## ZrGe₃O₈ [#6]
PBEsol results
density: 4.494 g/cm³
mean distance to the nearest neighbour: 1.813 Å
lattice constant a: 5.066 Å
lattice constant b: 3.779 Å
lattice constant c: 8.438 Å
β of the conventional cell: 90.91 °

## TiPtTe₄ [#10]
PBE results
remark: doubtful: it includes the strain energy of another functional's geometry
energy of formation: -0.41 eV per atom

## Ga₃AlN₃Sb [#156]
LDA results
energy of formation: -0.70 eV per atom

## CoPt₂Ni [#65]
PBEsol results
density of states within about 0.2 eV of the Fermi level: 1.213 states/eV per atom
mean Fermi velocity: 3.077 10⁵ m/s
spin polarisation near the Fermi level: -61.57 %
largest spin moment on one atom: 1.972 μB

## Fe₂Co₃Pt₃ [#99]
PBEsol results
lattice constant a: 3.736 Å
lattice constant c: 7.183 Å
density: 14.47 g/cm³
mean distance to the nearest neighbour: 2.514 Å
shortest distance from Fe to its first shell of neighbours: 2.449 Å
longest distance from Fe to its first shell of neighbours: 2.784 Å

## SnGeSi₄N₈ [#6]
HSE06@PBE results
calculated smallest direct gap: 4.149 eV

## SrAl₂ZrO₆ [#121]
mBJ results
mean electron mass: 1.50 electron masses

## Ga₂AlSb₃ [#20]
PET-OMAD-S+D3(BJ) (machine-learned potential) results
bulk modulus: 54 GPa

## SiO₂ [#141]
PBEsol results
remark: without LO-TO splitting
top optical phonon: 923 cm⁻¹
observed: SiO2 (rutile (stishovite), P42/mnm): highest zone-centre phonon = 967 cm⁻¹ (Raman scattering)

## Fe₇Ni [#229]
EAM (force field) results
volume: 11.4 Å³ per atom

## CuGaS₂ [#166], (0001) in-plane biaxial strain of +3%, no out-of-plane cell relaxation
LDA results
density of states within about 0.2 eV of the Fermi level: 0.390 states/eV per atom
mean Fermi velocity: 4.108 10⁵ m/s
energy relative to the unstrained cell: 20.28 meV/atom
mean in-plane stress, positive in tension: 6.578 GPa

## Mn₂STe [#156], at the lattice parameters of Cd₂STe
r2SCAN results
net moment: 2.50 μB per atom

## alpha-Ga2O3 [R-3c]
HSE06@PBE results
calculated smallest direct gap: 4.148 eV
observed: smallest direct gap = 5.3 eV (α (corundum))

## RuPd4AlI2, sheet, +3% biaxial strain in its plane
PBEsol results
work function: 4.77 eV

## Sr2GaTaO6 [P4/mcc]
SevenNet-l3i5 (machine-learned potential) results
volume: 12.8 Å³ per atom
observed: Sr2GaTaO6 (I4/m): volume = 12.27 Å³/atom (298 K, diffraction)

## Al2B4N5P [Cm]
rev-vdW-DF2 results
shortest distance from P to its first shell of neighbours: 1.835 Å
longest distance from P to its first shell of neighbours: 1.960 Å

## In₃BN₄ [#6]
GFN1-xTB (tight binding) results
remark: without LO-TO splitting
top optical phonon: 894 cm⁻¹

## TiBiFe₂O₆ [#146], -1% biaxial strain parallel to (112̄0)
CHGNet 0.3.0 (machine-learned potential) results
volume: 12.0 Å³ per atom

## Ga₃SbAs₂ [#156]
PBEsol results
elastic constant C44: 32.93 GPa

## GeWO₅ [#51], [100] axis strained uniaxially by +0.5%
PBE results
volume: 11.2 Å³ per atom

## GaAlAsSb [#25], at the lattice parameters of GaAlPSb
PBE results
calculated band gap: 0.20 eV

## TaNbO₄ [#14], at the lattice parameters of TaIrO₄
PBE results
mean distance to the nearest neighbour: 2.032 Å
mean distance from the Nb site to its 6 nearest neighbours: 2.069 Å

## LiCoO₂ [#123]
LDA+U results
net moment: 0.87 μB per atom

## Na5MnSO2 [P4/mmm]
PBEsol results
calculated band gap: 0.00 eV